Q: What does PBE0@PBE give for In2Ga2MgCdO8 in Pm?
A: The calculated band gap is 3.5 eV.

Q: What does HSE06@PBE give for GaAl₅N₆ (gallium aluminum nitride) in No. 157?
A: The calculated band gap is 5.1 eV.

Q: What does DFT (LDA) give for the (001) surface of Pt in Fm-3m (6.0 Å film)?
A: The calculated band gap is 0.0 eV.
In experiments on bulk Pt (Fm-3m), the band gap is 0 eV (a metal, no gap).

Task: estimate the PBE0 result for GaAlO₃ (gallium aluminum oxide) in No. 8.
Answer: calculated band gap 5.6 eV
In the lab, GaAlO3 (alloy, R-3c) shows a band gap of 6.45 eV (film, XPS energy-loss onset).

Q: What does PBE+D3(BJ) give for a nanosheet of CaPb₃I₈ (calcium lead iodide) in No. 164 (2 layers thick)?
A: The calculated band gap is 2.7 eV.

Task: estimate the DFT (LDA) result for the (100) surface of RuNiGe2 in P21 (14.3 Å film).
Answer: calculated band gap 0.0 eV

Task: estimate the DFT-HSE06 result for Cs₂Se₃ (cesium selenide) in No. 36.
Answer: calculated band gap 1.7 eV

Task: estimate the DFT-HSE06 result for cubic cesium lead bromide.
Answer: calculated band gap 2.1 eV